Calculated properties

RS-DDH run on BaSnNb₂O₈ in P1̄, neutral vacant O site (Va(O)) (site 1 of 3), periodic cell with 36 atoms finished: theoretical largest E_g near the Fermi energy = 5.120 eV, theoretical occupied-unoccupied gap = 5.120 eV
hybrid DFT (HSE06) run on B3P2Sb in P3m1, neutral B-on-P antisite (site 4 of 4), 48-atom cell finished: theoretical largest E_g near the Fermi energy = 0.696 eV, theoretical occupied-unoccupied gap = 0.000 eV
DD-r2SCANH run on CdInAsS in R3m finished: theoretical largest E_g near the Fermi energy = 1.050 eV, theoretical occupied-unoccupied gap = 1.050 eV
r2SCANh run on Hf2ZrTiS8 in P3m1 finished: theoretical largest E_g near the Fermi energy = 1.239 eV, theoretical occupied-unoccupied gap = 1.239 eV
DSH run on BaH₄O₂Br₂ in C2/c finished: theoretical largest E_g near the Fermi energy = 7.331 eV, theoretical occupied-unoccupied gap = 7.331 eV
r2SCANh run on Ag₂GaAlO₄ in I4̄ finished: theoretical largest E_g near the Fermi energy = 1.712 eV, theoretical occupied-unoccupied gap = 1.712 eV
DD-PBE0 run on In2S3 in Cm, neutral S vacancy (2-fold site), 35-atom cell finished: theoretical largest E_g near the Fermi energy = 2.652 eV, theoretical occupied-unoccupied gap = 2.652 eV; vs lab value: undoped In2S3 (I41/amd): band gap = 2.1 eV
DFT (r2SCAN) run on LuScHfO₅ in Cmc2₁, substitutional Cl impurity at the O site (Cl(O)) (site 2 of 5), 1-in-20 replacement finished: theoretical largest E_g near the Fermi energy = 2.388 eV, theoretical occupied-unoccupied gap = 1.021 eV
r2SCAN+D3(BJ)-ATM run on MgZn₆O₇ in R3m finished: theoretical largest E_g near the Fermi energy = 1.344 eV, theoretical occupied-unoccupied gap = 1.344 eV
r2SCAN+D3(BJ) run on Ca₄AsBiO in I4mm, substitutional N impurity at the O site (N(O)), 1-in-5 replacement finished: theoretical largest E_g near the Fermi energy = 1.384 eV, theoretical occupied-unoccupied gap = 0.000 eV
DD-RSH-CAM run on FrRb₂Br₃ in P3̄m1, neutral vacant Br site (Va(Br)) (next to 3 Fr and 3 Rb), periodic cell with 24 atoms finished: theoretical largest E_g near the Fermi energy = 4.928 eV, theoretical occupied-unoccupied gap = 1.621 eV, total magnetization of the cell = 1 μB, largest on-site spin moment = 0.028 μB
DFT (r2SCAN) run on K₃Cu₂O₄ in Cmcm finished: theoretical largest E_g near the Fermi energy = 0.423 eV, theoretical occupied-unoccupied gap = 0.165 eV
DFT (r2SCAN) run on Ga₄PAs₃ in Pm, substitutional Te impurity at the As site (Te(As)) (site 5 of 6), 1-in-12 replacement finished: theoretical largest E_g near the Fermi energy = 1.020 eV, theoretical occupied-unoccupied gap = 0.000 eV; vs lab value: Ga4PAs3 (alloy, F-43m): band gap = 1.72 eV (film, photoluminescence)
hybrid DFT (HSE06) run on stannite BeCu₂SnS₄, substitutional As impurity at the S site (As(S)), 1-in-16 replacement finished: theoretical largest E_g near the Fermi energy = 0.518 eV, theoretical occupied-unoccupied gap = 0.000 eV
r2SCAN+rVV10 run on CdHgZnS₃ in P1, substitutional Ga impurity at the Zn site (Ga(Zn)), 1-in-4 replacement finished: theoretical largest E_g near the Fermi energy = 0.785 eV, theoretical occupied-unoccupied gap = 0.000 eV
HSE12s run on LiCu3TiTe4 in P-43m finished: theoretical largest E_g near the Fermi energy = 1.714 eV, theoretical occupied-unoccupied gap = 1.714 eV; vs lab value: band gap = 1.34 eV (powder, diffuse reflectance)
TASK run on In2TeS in Pmn21, neutral In-on-Te antisite, 32-atom cell finished: theoretical largest E_g near the Fermi energy = 0.329 eV, theoretical occupied-unoccupied gap = 0.000 eV
DD-r2SCANH run on K₂SrSnBr₆ in R3, substitutional Pb impurity at the Sn site (Pb(Sn)), 1-in-4 replacement finished: theoretical largest E_g near the Fermi energy = 5.653 eV, theoretical occupied-unoccupied gap = 5.653 eV
DFT (LDA) run on K₂HgSnSe₄ in I4̄2m, neutral vacant Se site (Va(Se)), periodic cell with 32 atoms finished: theoretical largest E_g near the Fermi energy = 1.227 eV, theoretical occupied-unoccupied gap = 1.227 eV; vs lab value: undoped K2HgSnSe4 (tetragonal): band gap = 2.01 eV
hybrid DFT (HSE06) run on bowieite (Rh₂S₃), substitutional O impurity at the S site (O(S)) (site 1 of 2), 1-in-24 replacement finished: theoretical largest E_g near the Fermi energy = 1.044 eV, theoretical occupied-unoccupied gap = 1.044 eV; vs lab value: undoped Rh2S3 (Pbcn): band gap = 0.8 eV (300 K, thermal activation)
DD-RSH-CAM run on BeCd₄Se₅ in I4̄, substitutional As impurity at the Se site (As(Se)) (next to 4 Cd), 1-in-15 replacement finished: theoretical largest E_g near the Fermi energy = 1.197 eV, theoretical occupied-unoccupied gap = 0.542 eV, total magnetization of the cell = 1 μB, largest on-site spin moment = 0.375 μB
hybrid DFT (HSE06) run on Mg₃ZnO₄ in C2/m, neutral Zn self-interstitial (Znᵢ), periodic cell with 32 atoms finished: theoretical largest E_g near the Fermi energy = 2.845 eV, theoretical occupied-unoccupied gap = 1.533 eV
hybrid DFT (HSE06) run on Cs₂SrPb₂Se₄ in C2/m, neutral Cs self-interstitial (Csᵢ), periodic cell with 27 atoms finished: theoretical largest E_g near the Fermi energy = 1.507 eV, theoretical occupied-unoccupied gap = 0.000 eV
hybrid DFT (HSE06) run on MgNiO₃ in R3̄, neutral vacant O site (Va(O)), periodic cell with 40 atoms finished: theoretical largest E_g near the Fermi energy = 2.308 eV, theoretical occupied-unoccupied gap = 2.308 eV, total magnetization of the cell = 2 μB, largest on-site spin moment = 0.820 μB
HSEsol run on Cd₈S₃Se₅ in P3m1, neutral Se self-interstitial (Seᵢ), periodic cell with 48 atoms finished: theoretical largest E_g near the Fermi energy = 1.401 eV, theoretical occupied-unoccupied gap = 1.401 eV
HISS run on GaAl4B3N8 in Cm, neutral Al vacancy (site 3 of 4), 48-atom cell finished: theoretical largest E_g near the Fermi energy = 2.757 eV, theoretical occupied-unoccupied gap = 1.557 eV, total magnetization of the cell = 3 μB, largest on-site spin moment = 0.623 μB
DFT (PBEsol) run on Sc₄In₂AlN₇ in Cm finished: theoretical largest E_g near the Fermi energy = 1.173 eV, theoretical occupied-unoccupied gap = 1.173 eV
hybrid DFT (HSE06) run on zinc-blende GaAs in F4̄3m, substitutional Sb impurity at the Ga site (Sb(Ga)), Sb doping level: 6.25% finished: theoretical largest E_g near the Fermi energy = 0.514 eV, theoretical occupied-unoccupied gap = 0.160 eV; vs lab value: undoped GaAs (F-43m): band gap = 1.43 eV (bulk)
hybrid DFT (HSE06) run on BaMg₂FeH₈ in P3̄m1, neutral O in an interstitial position (Oᵢ), periodic cell with 36 atoms finished: theoretical largest E_g near the Fermi energy = 3.684 eV, theoretical occupied-unoccupied gap = 3.684 eV
HSEsol run on Ga₄AsSb₃ in Cm, substitutional Al impurity at the Ga site (Al(Ga)) (site 2 of 6), Al doping level: 12.5% finished: theoretical largest E_g near the Fermi energy = 0.890 eV, theoretical occupied-unoccupied gap = 0.890 eV; vs lab value: undoped GaAs0.25Sb0.75 (alloy, F-43m): band gap = 0.68 eV (polycrystal, 300 K, optical)
hybrid DFT (HSE06) run on Ra2MgSb2 in Ibam, neutral Mg vacancy, 30-atom cell finished: theoretical largest E_g near the Fermi energy = 1.349 eV, theoretical occupied-unoccupied gap = 0.000 eV
hybrid DFT (HSE06) run on Cu₂CdSnTe₄ in I4̄2m, substitutional Mn impurity at the Cu site (Mn(Cu)), Mn doping level: 6.25% finished: theoretical largest E_g near the Fermi energy = 0.502 eV, total magnetization of the cell = 5.998 μB, largest on-site spin moment = 4.450 μB